With GGA-PBEsol, we obtain for tetragonal BaRhGeSi2 in No. 107 a lowest optical phonon at the zone centre (negative if imaginary) of 120.5 cm⁻¹, a resistivity from phonons at 300 K (in the basal plane) of 31.04 μΩ cm, a resistivity from phonons at 300 K (along c) of 27.87 μΩ cm, an electron-phonon coupling constant λ of 0.426 and an electrons' mean free path at 300 K of 7.507 nm.

With GGA-PBEsol, we obtain for tetragonal Hf2RuRh in No. 123 a density of states within about 0.2 eV of the Fermi level of 0.687 states/eV per atom, a mean Fermi velocity of 4.181 10⁵ m/s, a shear modulus (Hill average) of 63.20 GPa, a Young's modulus (Hill average) of 171.8 GPa, an elastic constant C11 of 282.4 GPa and an elastic constant C12 of 156.2 GPa.

With PET-OMat-S (machine-learned potential), we obtain for monoclinic ordered Pb2SnSTe0.5Se1.5 in No. 5 a highest zone-centre vibration of the computed cell of 171.0 cm⁻¹.

With GGA-PBEsol, we obtain for cubic RhAgCu4 in No. 216 a volume of 12.6 Å³/atom.

With GGA-PBEsol, we obtain for FeSi2 in P42/mnm (on the lattice of FeGe2) (remark: without LO-TO splitting) a highest zone-center phonon of 428 cm-1.

Calculations on tetragonal ordered Ba0.5Sr0.5MgSi0.25Ge0.75 in No. 107 with GGA-PBEsol yield a formation energy of -0.54 eV/atom.

With r2SCAN+D3(BJ)-ATM, we obtain for monoclinic Ag2CuAl3 in No. 6 a density of states within about 0.2 eV of the Fermi level of 0.291 states/eV per atom.

With rVV10, we obtain for hexagonal MoVTe4 in No. 187 (uniaxial strain ∥ [1-100]: -3%) a largest spin moment on one atom of 1.020 μB, an energy relative to the unstrained cell of 6.883 meV/atom and a uniaxial stress, positive in tension of -2.746 GPa.

Calculations on ZnPb2Se3 in P-3m1 with rMS-RPBEl (remark: doubtful: it includes the strain energy of another functional's geometry) yield a formation energy of -0.36 eV/atom.

Calculations on trigonal ordered Cs0.5Na0.5ZnSb in No. 164 with r²SCAN (remark: without LO-TO splitting) yield a highest zone-center phonon of 206 cm-1.

With HSE06, we obtain for cubic ZnAg3 in No. 221 a lowest optical phonon at the zone centre (negative if imaginary) of 98.08 cm⁻¹.

With HSE06, we obtain for ReB2 in R-3m (+1.6% biaxial strain in the (10-10) plane) a theoretical band gap of 0.00 eV.

Calculations on Sc3Co in P63/mmc with r²SCAN (remark: without LO-TO splitting) yield a highest zone-center phonon of 272 cm-1.

Calculations on orthorhombic Hf2N2Te in No. 71 with MVS yield a hole mass (harmonic mean over directions) of 0.673 m_e.

With r²SCAN, we obtain for monoclinic K2SrI4 in No. 12 a lowest optical phonon at the zone centre (negative if imaginary) of 29.20 cm⁻¹, a mean electronic relative permittivity of 2.877 and a long-wavelength refractive index (mean over directions) of 1.696.

Calculations on tetragonal Cs2MgI2Cl2 in No. 139 with SCAN+rVV10 yield a volume of 36.1 Å³/atom.

Calculations on CuPt-ordered GaAs0.5Sb0.5 in No. 160 with GGA-PBEsol yield an elastic Debye temperature of 283.2 K.

Calculations on rhombohedral RuAg4 in No. 166 with r2SCAN+rVV10 yield a magnetic moment of 0.27 μB/atom.

Calculations on tetragonal MgScPt in No. 107 (in the unit cell of MgScNi) with r²SCAN yield a density of states within about 0.2 eV of the Fermi level of 0.546 states/eV per atom, a mean Fermi velocity of 5.362 10⁵ m/s, a Drude plasma energy (mean over directions) of 5.396 eV, a Drude plasma energy (in the basal plane) of 5.211 eV, a Drude plasma energy (along c) of 5.750 eV and a resistivity times mean free path, ρλ (mean over directions) of 10.95 10⁻¹⁶ Ω m².

With HSE06+D3(BJ), we obtain for AuAlS2 in Ibam (remark: doubtful: it includes the strain energy of another functional's geometry) a formation energy of -0.82 eV/atom.

Calculations on PdCd2 in I4/mcm with WC yield a density of states within about 0.4 eV of the Fermi level of 0.302 states/eV per atom.

With HSE06, we obtain for orthorhombic SrZn2AlSi in No. 44 (in the unit cell of CaZn2AlSi) a density of states within about 0.2 eV of the Fermi level of 0.170 states/eV per atom.

Calculations on LiRuPdIn in F-43m with r²SCAN yield a density of 9.040 g/cm³, a mean distance to the nearest neighbour of 2.698 Å, a lattice constant a of 6.231 Å and a mean distance from the Li site to its 8 nearest neighbours of 2.698 Å.

With GGA-PBEsol, we obtain for trigonal RuCoPbO6 in No. 149 (at a pressure of 8 GPa) (remark: doubtful; without LO-TO splitting) a highest zone-center phonon of 671 cm-1.

With GGA-PBEsol, we obtain for monoclinic Sr6InGa2Si3 in No. 5 a density of states within about 0.4 eV of the Fermi level of 0.488 states/eV per atom, a shear modulus (Hill average) of 27.72 GPa, a Young's modulus (Hill average) of 67.20 GPa, a highest zone-centre vibration of the computed cell of 258.4 cm⁻¹, an energy of mixing from Sr2InSi and Sr2GaSi in the Amm2 structure of 3.217 meV/atom and a Poisson's ratio (Hill average) of 0.212.

With HSE06, we obtain for tetragonal YSc2Pd3 in No. 123 (remark: doubtful: it includes the strain energy of another functional's geometry) a formation energy of -1.03 eV/atom.

With PBEsol+D3(BJ), we obtain for CsAgC2 in P42/mmc (remark: doubtful: it relaxed to a cell whose proportions differ from the given one's by over 8%) a formation energy of 0.54 eV/atom.

Experimentally, Sn0.25Ge0.75S (Pnma) has a smallest direct gap of 1.43 eV (nanostructure, diffuse reflectance). Calculations on monoclinic ordered Sn0.25Ge0.75S in No. 6 (ε_biax = +2.4% in the (001) plane, all other strains zero) with GW (G0W0@HSE06) yield a theoretical smallest direct gap of 2.200 eV.

Measurements on VIr3 (Pm-3m) find a volume of 13.85 Å³/atom (diffraction). Calculations on L12 VIr3 with r²SCAN yield a volume of 13.9 Å³/atom.

Calculations on Ba2ErTaO6 in Fm-3m with LDA+U yield a largest spin moment on one atom of 2.937 μB.

With MACE-MPA-0 (machine-learned potential), we obtain for monoclinic Al3BiSb2O6 in No. 12 a bulk modulus of 146 GPa.

Calculations on tetragonal RhAl7 in No. 123 with HSEsol yield a volume of 15.0 Å³/atom.